compound; space group; system; method; remark; result; experiment
chalcopyrite AgAlSe2; -; +1.6% uniaxial deformation along [110], cell otherwise fixed; PET-OMat-S (machine-learned potential); -; "strain-induced change in total energy 1.610 meV per atom; stress along the uniaxial loading direction (positive for tension) 1.283 GPa"; -
monoclinic Ba2SrO3; C2/m; atomic ordering with C2/m symmetry; LDA; -; energy relative to the Immm ordering -0.628 meV per atom; -
monoclinic V3Si4Ge2; C2; -; PET-OMAD-S (machine-learned potential); -; ΔH_f -0.47 eV per atom; -
rhombohedral Ag2TiBr6; R-3; -; SCAN+rVV10; doubtful; directional harmonic mean hole mass ⟨1/m_h*⟩⁻¹ 1.867 m_e; -
hexagonal Hf6CoGa2; P-62m; under 8 GPa; PBEsol; -; volume per atom 17.7 Å³ per atom; -
monoclinic Zr2ReTe6; C2/m; -; mBEEF; doubtful: it includes the strain energy of another functional's geometry; ΔH_f -0.50 eV per atom; -
tetragonal Tl2MnSiTe4; I-42m; -; HSE06; -; "shear modulus (VRH average) 10.61 GPa; Young's modulus (Voigt–Reuss–Hill average) 27.36 GPa; maximum site-projected spin moment 4.628 Bohr magnetons; Voigt-Reuss-Hill Poisson ratio ν_VRH 0.289; polycrystalline P-wave velocity 2.349 km s⁻¹; transverse acoustic velocity v_T in polycrystalline form 1.280 km s⁻¹"; -
AlB2-type CrB2; -; biaxially strained by +1.5% in the (0001) plane; r2SCAN; doubtful; volume per atom 8.0 Å³ per atom; unstrained CrB2 (P6/mmm): volume = 7.82 Å³/atom (diffraction)
Pt3Cu5; I-4m2; -; EAM (force field); -; lowest ω_opt(Γ) (< 0 if imaginary) 87.19 1/cm; -
hexagonal Hf2Co3Ge; P6_3/mmc; -; PBEsol; -; "elastic modulus C33 366.5 GPa; elastic modulus C44 54.34 GPa; Voigt-Reuss-Hill Poisson ratio ν_VRH 0.307; polycrystalline P-wave velocity 5.110 km s⁻¹; transverse acoustic velocity v_T in polycrystalline form 2.698 km s⁻¹; θ_D from elastic constants 376.7 K"; -
BaHgSi; P63/mmc; -; PBEsol; -; K_0 49 GPa; -
trigonal TlNiScF6; P312; -; PBEsol; -; ΔH_f -2.66 eV per atom; -
trigonal MgCu5S5Se; P3m1; biaxially strained by +1.5% in the (0001) plane; HSE06; -; density of states within about 0.4 eV of the Fermi energy 0.523 states/eV per atom; -
BaLaPt4; F-43m; -; WC; -; density of states within about 0.2 eV of the Fermi energy 0.660 states/eV per atom; -
orthorhombic AlMoIrRh; Pmmm; -; HSE06; -; K_0 264 GPa; -
orthorhombic PbH3Br; Cmc2_1; under 5 GPa; HSE06+D3; -; calculated bandgap 3.81 eV; -